First-principles data

r2SCAN+rVV10 gives CuSbTe2 in Pnma a band gap pressure coefficient of -40.2 meV/GPa, a calculated band gap volume deformation potential of 1.65 eV, a calculated logarithmic volume derivative of the minimum direct bandgap of -1.36 eV and an inverse volume compressibility of 41.0 GPa. r2SCAN predicts that AgAs₃O₁₂Ti₂ in R-3c, #167 has a band gap pressure coefficient of -28.2 meV/GPa, a calculated band gap volume deformation potential of 3.41 eV, a calculated logarithmic volume derivative of the minimum direct bandgap of 3.59 eV and an inverse volume compressibility of 121 GPa. r2SCAN+rVV10 gives F₄H₃NZr in P-1, #2 a band gap pressure coefficient of -14.1 meV/GPa, a calculated band gap volume deformation potential of 0.57 eV, a calculated logarithmic volume derivative of the minimum direct bandgap of 0.17 eV and an inverse volume compressibility of 40.4 GPa. r2SCAN gives H₆IrKRb₂ in Fm-3m, #225 a band gap pressure coefficient of 106 meV/GPa, a calculated band gap volume deformation potential of -2.90 eV, a calculated logarithmic volume derivative of the minimum direct bandgap of -3.13 eV and an inverse volume compressibility of 27.4 GPa. r2SCAN gives Li4TaN3 in Ibca a band gap pressure coefficient of 4.7 meV/GPa, a calculated band gap volume deformation potential of -0.42 eV, a calculated logarithmic volume derivative of the minimum direct bandgap of -0.28 eV and an inverse volume compressibility of 89.4 GPa. r2SCAN gives CuLa₂OP₂ in C2/m, #12 a band gap pressure coefficient of -0.3 meV/GPa, a calculated band gap volume deformation potential of 0.03 eV, a calculated logarithmic volume derivative of the minimum direct bandgap of -0.17 eV and an inverse volume compressibility of 89.8 GPa. r2SCAN predicts that BiCuS₃Sr in P2₁/m, #11 has a band gap pressure coefficient of 78.9 meV/GPa, a calculated band gap volume deformation potential of -4.34 eV, a calculated logarithmic volume derivative of the minimum direct bandgap of -4.45 eV and an inverse volume compressibility of 55.0 GPa. r2SCAN predicts that CsTh2(PO4)3 in C2/c has a band gap pressure coefficient of 41.9 meV/GPa, a calculated band gap volume deformation potential of -4.05 eV, a calculated logarithmic volume derivative of the minimum direct bandgap of -4.22 eV and an inverse volume compressibility of 96.6 GPa. In the lab, HoVO4 (I41/a) shows a bulk modulus of 160 GPa (powder, high-pressure XRD in argon). r2SCAN gives scheelite-type holmium vanadate (remark: 4f levels left out) a band gap pressure coefficient of 4.6 meV/GPa, a calculated band gap volume deformation potential of -0.75 eV, a calculated logarithmic volume derivative of the minimum direct bandgap of -0.75 eV and an inverse volume compressibility of 163 GPa. r2SCAN+rVV10 gives AuGaTe₄Zn₂ in I-42m, #121 a band gap pressure coefficient of 93.9 meV/GPa, a calculated band gap volume deformation potential of -5.14 eV, a calculated logarithmic volume derivative of the minimum direct bandgap of -5.14 eV and an inverse volume compressibility of 54.8 GPa. r2SCAN+rVV10 gives Cs₃SbS₄·H₂O in P2₁/c, #14 a band gap pressure coefficient of 65.5 meV/GPa, a calculated band gap volume deformation potential of -1.10 eV, a calculated logarithmic volume derivative of the minimum direct bandgap of -1.04 eV and an inverse volume compressibility of 16.7 GPa. r2SCAN+rVV10 gives MoSTe in R3m, #160 a band gap pressure coefficient of -66.3 meV/GPa, a calculated band gap volume deformation potential of 2.75 eV, a calculated logarithmic volume derivative of the minimum direct bandgap of -0.73 eV and an inverse volume compressibility of 41.4 GPa. r2SCAN gives AgMgO₄V in I-4, #82 a band gap pressure coefficient of -32.3 meV/GPa, a calculated band gap volume deformation potential of 1.95 eV, a calculated logarithmic volume derivative of the minimum direct bandgap of 1.71 eV and an inverse volume compressibility of 60.3 GPa. r2SCAN predicts that Ba₈Bi₄O₁₇ in I4mm, #107 has a band gap pressure coefficient of 5.5 meV/GPa, a calculated band gap volume deformation potential of -0.36 eV, a calculated logarithmic volume derivative of the minimum direct bandgap of 2.67 eV and an inverse volume compressibility of 64.4 GPa. r2SCAN predicts that OSc₂Se₂ in C2/m, #12 has a band gap pressure coefficient of -43.9 meV/GPa, a calculated band gap volume deformation potential of 2.85 eV, a calculated logarithmic volume derivative of the minimum direct bandgap of 1.55 eV and an inverse volume compressibility of 64.9 GPa. r2SCAN+rVV10 gives ammonium tetrafluoroaluminate in P4₂/mbc, #135 a band gap pressure coefficient of 102 meV/GPa, a calculated band gap volume deformation potential of -6.37 eV, a calculated logarithmic volume derivative of the minimum direct bandgap of -6.37 eV and an inverse volume compressibility of 62.4 GPa.